DFT-PBEsol predicts that fluorite-type CoSi₂ (space group Fm-3m) has a density of states within about 0.4 eV of the Fermi level of 0.390 states/eV per atom. DFT-HSE06 gives S_O in SrCu₂O₂ (space group I4₁/amd) (on 1 of 20 sublattice sites) a calculated widest gap near the Fermi level of 3.141 eV and a calculated gap between filled and empty levels of 3.141 eV. Experimentally, undoped SrCu2O2 (I41/amd) has a band gap of 3.3 eV. r²SCAN+rVV10 gives Ta_Nb in a sheet of NbAsSe₅ (on 1 of 4 sublattice sites) (remark: doubtful: the k-mesh, or the interpolation on it, may be too coarse) a work function of 4.85 eV. DFT-PBEsol predicts that Y₂FeGa₆ (space group Fm-3m) has a magnetic moment of 0.18 μB per atom. DFT-r2SCAN gives a (10-10) surface slab of MgSc₃In₂ (~9 Å thick ({211} of the parent cubic lattice)) a work function of 3.62 eV. DFT-r2SCAN predicts that ordered Nb₀.₅Ta₀.₅W (space group Immm) has an elastic Debye temperature of 270.5 K. DFT-PBEsol gives the (11-20) surface of Ru4RhNi (space group P3m1) (5.3 Å film) a work function of 4.61 eV. DFT-PBEsol gives In2Ga2AlN5 (space group C2) an electron effective mass of 0.12 electron masses. DFT-r2SCAN predicts that Sb substituting for Sn (site 2 of 2) in CaPd12Sn3 (space group P4/mmm) (1 in 6) has a lattice constant a of 4.032 Å, a lattice constant c of 16.05 Å, a mean distance from the doped site to its 12 nearest neighbours of 2.826 Å and a change in volume per atom of 0.097 %. DFT-r2SCAN gives Au_Pt in Hf₅Co₂Pt (space group Fmmm) (on 1 of 4 sublattice sites) a substitution energy of 1.38 eV. HSE12 predicts that NpH₂ (space group Fm-3m) (remark: not the ground state) has a density of states within about 0.4 eV of the Fermi level of 0.322 states/eV per atom, a spin polarisation near the Fermi level of 56.49 % and a largest spin moment on one atom of 2.793 μB. DFT-r2SCAN predicts that ZrTa₃Al₂C₂(11-20) surface (space group P3m1) (6.2 Å thick film) has a density of states within about 0.2 eV of the Fermi level of 0.558 states/eV per atom. DFT-PBEsol gives L21 NbCo₂Al(110) surface (6.3 Å thick film) a mean distance to the nearest neighbour of 2.461 Å, a distance between the film's outermost nuclei of 4.280 Å and a shortest distance between two atoms of 2.402 Å. BEEF-vdW predicts that neutral Mgᵢ in MgLa₅Sc₂ (space group I4mm) (32-atom supercell) has a density of states within about 0.4 eV of the Fermi level of 1.409 states/eV per atom. OFR2 gives In_Pd (next to 4 Ca and 8 Pd) in CaTaPd₆ (space group P4/mmm) (on 1 of 24 sublattice sites) (remark: doubtful) a density of states within about 0.4 eV of the Fermi level of 0.195 states/eV per atom. PET-OMat-S (machine-learned potential) gives TiNbMnRu (space group P4mm) a formation energy of -0.39 eV per atom.